Tb2Sc3S7 (#12) | r²SCAN, from the Fermi surface | average plasma frequency ω_p: 2.09 eV
CuCd (#221) | r²SCAN+rVV10, from the Fermi surface | average plasma frequency ω_p: 9.50 eV
TlSbAsO6 (P312) | r²SCAN+rVV10, from the Fermi surface | average plasma frequency ω_p: 2.72 eV
Y6Bi5Te7 (#25) | r²SCAN+rVV10, from the Fermi surface | average plasma frequency ω_p: 4.84 eV
Ho2AgIn3 (P3m1) | r²SCAN, from the Fermi surface | average plasma frequency ω_p: 2.37 eV
Au2In3Sn (#115) | r²SCAN, from the Fermi surface | average plasma frequency ω_p: 6.23 eV
CuSi2 (#225) | r²SCAN, from the Fermi surface | average plasma frequency ω_p: 8.85 eV
Sc3SiCl3 (I4132) | r²SCAN, from the Fermi surface | average plasma frequency ω_p: 1.86 eV
eta-AuSn4 (Ccce) | r²SCAN, from the Fermi surface | average plasma frequency ω_p: 5.47 eV
Li7CN2 (P4/mmm) | r²SCAN, from the Fermi surface | average plasma frequency ω_p: 2.51 eV
NaSrGe2O6 (Fm-3m) | r²SCAN+rVV10, from the Fermi surface | average plasma frequency ω_p: 1.79 eV
Al4Ge (R-3m) | r²SCAN, from the Fermi surface | average plasma frequency ω_p: 10.84 eV
NbW3 (#71) | r²SCAN, from the Fermi surface | average plasma frequency ω_p: 6.76 eV
palladium monogermanide (PdGe) (#63) | r²SCAN, from the Fermi surface | average plasma frequency ω_p: 5.84 eV
Ti3Si (P63/mmc) | r²SCAN, from the Fermi surface | average plasma frequency ω_p: 2.83 eV
Ti6Sb2O (#164) | r²SCAN, from the Fermi surface | average plasma frequency ω_p: 2.74 eV
TlBaSn2O6 (#225) | r²SCAN+rVV10, from the Fermi surface | average plasma frequency ω_p: 2.47 eV
InSn4 (P6/mmm) | r²SCAN, from the Fermi surface | average plasma frequency ω_p: 8.98 eV
YRuGeH (#129) | r²SCAN, from the Fermi surface | average plasma frequency ω_p: 2.81 eV
Hf2ReB2 (#127) | r²SCAN, from the Fermi surface | average plasma frequency ω_p: 3.97 eV
MoZn3Ga3 (#166) | r²SCAN, from the Fermi surface | average plasma frequency ω_p: 5.36 eV
Tc4Os4CN (P-6m2) | r²SCAN, from the Fermi surface | average plasma frequency ω_p: 6.04 eV
PaOs2 (#20) | r²SCAN, from the Fermi surface | average plasma frequency ω_p: 1.68 eV
HoScNi (#62) | r²SCAN, from the Fermi surface | average plasma frequency ω_p: 2.45 eV
YSi2 (P6/mmm) | r²SCAN, from the Fermi surface | average plasma frequency ω_p: 7.12 eV
MgSn3 (Pm-3m) | r²SCAN, from the Fermi surface | average plasma frequency ω_p: 7.28 eV
Sr2Mg2Ge3 (Cmcm) | r²SCAN, from the Fermi surface | average plasma frequency ω_p: 1.64 eV
Re4Al7Ge (#153) | r²SCAN, from the Fermi surface | average plasma frequency ω_p: 2.04 eV
PbBi3 (C2/m) | r²SCAN+rVV10, from the Fermi surface | average plasma frequency ω_p: 2.20 eV
hexagonal magnesium diboride | r²SCAN, from the Fermi surface | average plasma frequency ω_p: 7.11 eV; vs expt.: plasma energy = 6.3 eV (in the basal plane, 295 K, ellipsometry and reflectivity)
Ba3Ca4Ru (#12) | r²SCAN, from the Fermi surface | average plasma frequency ω_p: 1.34 eV
Li2RhIr (#187) | r²SCAN+rVV10, from the Fermi surface | average plasma frequency ω_p: 6.83 eV